Computed values

When Y<sub>4</sub>PtGa<sub>3</sub> in Imm2 is calculated with HSE06 (remark: doubtful: it includes the strain energy of another functional's geometry), the formation energy is -0.92 eV per atom.

We ran vdW-DF2 on C in C2/m (+0.5% uniaxial strain along [100]) and found that its volume is 6.3 Å³ per atom. In the lab, unstrained C (Fd-3m) shows a volume of 5.67 Å³/atom (303 K, diffraction).

We ran optB86b-vdW on ZrTaSnSe<sub>6</sub> in Cm and found that its density of states within about 0.2 eV of the Fermi level is 0.259 states/eV per atom.

We ran GGA-PBEsol on chalcopyrite AgGaSe<sub>2</sub> in I-42d (+0.75% shear strain between [110] and [001]) (remark: doubtful: the gap is so narrow that the bands may be inverted) and found that its mean electron effective mass is 0.04 electron masses.

When C<sub>4</sub>H<sub>10</sub>N<sub>2</sub>O<sub>4</sub> in Pccn (+2% biaxial strain in the (010) plane, other dimensions held) is calculated with HSE06+D3(BJ), the computed smallest direct gap is 6.998 eV.

When Hg3Zn2Te5 in R3m is calculated with Stillinger-Weber (force field), the bulk modulus is 47 GPa.

When Ni<sub>4</sub>Cu<sub>3</sub>In<sub>3</sub> in P2/m is calculated with rVV10, the density of states within about 0.2 eV of the Fermi level is 0.563 states/eV per atom.

When YAu<sub>2</sub>SnAl in P4/nmm (on the lattice of YAu2GaAl) is calculated with r²SCAN, the mean distance to the nearest neighbour is 2.673 Å and the mean distance from the Sn site to its 5 nearest neighbours is 2.628 Å.